Simulation summary

* La2ScRuO6 (P4/mmm): SevenNet-l3i5 (machine-learned potential) (remark: without LO-TO splitting) top zone-centre optical mode 758 cm^-1
* ScInN2 (R-3m), -0.5% biaxial strain in the (0001) plane: PBE E(ε) − E(0) 0.883 meV atom⁻¹, half-trace of the in-plane stress tensor (compression negative) -2.103 GPa
* Ag2InGaSe4 (I-4), -1.2% biaxial strain in the (110) plane: PBEsol E(ε) − E(0) 2.027 meV atom⁻¹, half-trace of the in-plane stress tensor (compression negative) -0.999 GPa
* B1 hafnium(III) nitride: PET-MAD-S 1.6 (machine-learned potential) V/N 12 Å3/atom [experimental value: volume 11.53 Å³/atom (diffraction)]
* CdHgSTe (P3m1), -1% biaxial strain in the (0001) plane: PBE0 (remark: doubtful: the run may have ended in a false, metastable or unconverged electronic or spin state) calculated band-gap energy 0.7 eV
* TaNbV4 (F-43m): PBEsol crystallographic density D_x 9.015 g/cm3, mean NN distance 2.639 Å, unit-cell parameter a 7.060 Å, average nearest-neighbor distance at the 6-coordinate V site 2.496 Å
* GeSi3O8 (Pmmm), -1.5% uniaxial strain along [001]: PBE0@PBE calculated E_g^dir 6.896 eV
* Co3PtSi4 (R3): MACE-MPA-0 (machine-learned potential) formation energy from the elements -0.5 eV per atom
* TaV2MoS6 (R3): r²SCAN (remark: doubtful) average DOS within approximately ±0.2 eV of the Fermi level 0.133 states/eV per atom, spin polarization near E_F 39.19 %, highest spin moment of any atom 2.137 μ_B
* half-Heusler NiMnSb (F-43m), at 10 GPa: r²SCAN net magnetization 1.3 μB per atom [experimental value: NiMnSb (C1b, F-43m) at ambient pressure: saturation moment per atom 1.28 μB]
* FePt2Ni (Pmmm), +1.2% uniaxial strain along [001]: MACE-MPA-0 (machine-learned potential) E(ε) − E(0) 1.430 meV atom⁻¹, uniaxial stress (+ tensile, − compressive) 2.705 GPa
* baddeleyite-type titanium(IV) oxide (P2_1/c): PBEsol calculated E_g^dir 2.371 eV [experimental value: TiO2 (anatase, I41/amd): smallest direct gap 3.5 eV]
* alpha-trisilicon tetranitride: r²SCAN V/N 10 Å3/atom [experimental value: volume 10.49 Å³/atom (diffraction)]
* Mg2CdZnO4 (P4/mmm), +2% uniaxial strain along [110], other dimensions held: PBE mean NN distance 2.228 Å, minimum distance from Zn to its nearest neighbors 2.228 Å, d_max from Zn to its first coordination shell 2.250 Å
* Li7NbO6 (R3), +3% biaxial strain in the (10-10) plane, other dimensions held: HSE06@PBE calculated band-gap energy 5.8 eV
* Cu2AuSn (Fm-3m): r²SCAN average DOS within approximately ±0.2 eV of the Fermi level 0.261 states/eV per atom, avg. Fermi velocity v_F 11.42 10⁵ m/s
* Ru3RhCo2Al6 (Cm): PBEsol V/N 13 Å3/atom
* In4NPAs2 (P-42m), at 1 GPa: r²SCAN (remark: doubtful) average DOS within approximately ±0.2 eV of the Fermi level 0.036 states/eV per atom
* tetragonal lead(II) titanate, +0.8% uniaxial strain along [110]: PBEsol E(ε) − E(0) 0.503 meV atom⁻¹, uniaxial stress (+ tensile, − compressive) 1.412 GPa
* cadmium dichloride (Fm-3m): PBE+D3(BJ) static k value 19
* Ge3Si5 (Cmm2): GFN1-xTB (tight binding) lowest optical phonon frequency at Γ (imaginary shown as negative) 72.89 cm^-1
* manganese monoselenide (P6_3/mmc): LDA net magnetization 0.0 μB per atom
* In3AlP4 (R3m), +1% biaxial strain in the (0001) plane: PBEsol V/N 24 Å3/atom
* strontium tin oxide (Imma): LDA V/N 13 Å3/atom [experimental value: SrSnO3 (Pnma): volume 13.07 Å³/atom (diffraction)]
* AuTlSe2 (I-4m2): LDA formation energy from the elements 0.0 eV per atom
* NiCu2Ti (F-43m), on the lattice of AgCu2Ti: PBE mean NN distance 2.669 Å, average nearest-neighbor distance at the 8-coordinate Ni site 2.669 Å
* CdZnTe2 (I-42d): LDA V/N 30 Å3/atom
* WHf2MoS5Se3 (Pm): PBE+D3(BJ) formation energy from the elements -1.0 eV per atom
* SnGeSi4N8 (Pm): PBE V/N 12 Å3/atom
* Cu2InGaO4 (P-3m1): MS2 calculated band-gap energy 0.2 eV
* MgP2TiS6, freestanding sheet: PBEsol (remark: not the ground state) D(E_F) 0.530 states/eV per atom, spin polarization near E_F 65.19 %, highest spin moment of any atom 0.989 μ_B
* TaVO5 (Pm): LDA average nearest-neighbor distance at the 6-coordinate V site 1.881 Å